First-principles data

Within r²SCAN, Mg3Hg4Se7 in R3m is found to have a volume of 28.2 Å³/atom.
Within DFT-LDA, BiS in P-3m1 (+2.4% shear strain between [1-100] and [0001]) is found to have an energy relative to the unstrained cell of 1.618 meV/atom and a shear stress of 0.847 GPa.
Within r²SCAN, Mn3Pd7 in C2/m, #12 (↑↓↑↓ spin stacking of (010) planes) is found to have a net moment of 0.00 μB/atom.
Within r²SCAN, BiCuO2 in R-3m is found to have an elastic constant C13 of 97.03 GPa, an elastic constant C33 of 205.7 GPa, an elastic constant C44 of 8.71 GPa, a Poisson's ratio (Hill average) of 0.412, a longitudinal speed of sound in a polycrystal of 4.313 km/s and a transverse speed of sound in a polycrystal of 1.669 km/s.
Within GGA-PBEsol, wurtzite ZnO in P63mc (+0.75% shear strain between [11-20] and [1-100]) is found to have a hole mass (harmonic mean over directions) of 0.420 m_e, an energy relative to the unstrained cell of 0.079 meV/atom and a shear stress of 0.286 GPa. In the lab, unstrained ZnO (P63mc) shows a hole mass of 0.59 m_e (overall value).
Within LAK, SrCaPd2O6 in Amm2 is found to have a hole mass (harmonic mean over directions) of 2.282 m_e.
Within r²SCAN, gallium vanadate in P2/c, #13 (at the lattice parameters of GaTaO4) is found to have a mean distance to the nearest neighbour of 1.844 Å and a mean distance from the V site to its 6 nearest neighbours of 1.939 Å.
α-oxygen (O) was studied in mTASK, where its largest spin moment on one atom equals 0.850 μB.
cadmium telluride in R-3m, #166 was studied in PBEsol+D3, where its hole mass (harmonic mean over directions) equals 0.404 m_e. Measurements on CdTe (F-43m) find a hole mass of 0.72 mₑ (of the heavy hole).
Zr2Pt3 in Immm (on the lattice of Nb2Pt3) was studied in DFT-LDA, where its density of states within about 0.2 eV of the Fermi level equals 0.738 states/eV per atom.
MnRh2WO8 in Cmmm, #65 (-3.6% (100) biaxial strain, out-of-plane dimension fixed) was studied in GGA-PBEsol, where its density of states within about 0.4 eV of the Fermi level equals 0.408 states/eV per atom, its spin polarisation near the Fermi level equals 9.52 % and its largest spin moment on one atom equals 1.994 μB.
Fe5Ni6Si in C2/m was studied in r²SCAN, where its net moment equals 1.49 μB/atom.
Within HSE, K2PbCl4 in C2/m is found to have a shortest distance from Cl to its first shell of neighbours of 2.840 Å and a longest distance from Cl to its first shell of neighbours of 3.309 Å.
Y2Ga2Si2N in I4/mmm was studied in r²SCAN, where its energy of formation equals -0.49 eV/atom.
Within HSE, Ba2Ni4Sn3Bi in P-4m2, #115 is found to have a computed band gap of 0.00 eV.
Within r²SCAN, TaZrW2C3 in R3m, #160 is found to have a density of 13.04 g/cm³, a mean distance to the nearest neighbour of 2.179 Å, a lattice constant a of 3.114 Å, a lattice constant c of 30.75 Å and a mean distance from the Zr site to its 3 nearest neighbours of 2.259 Å.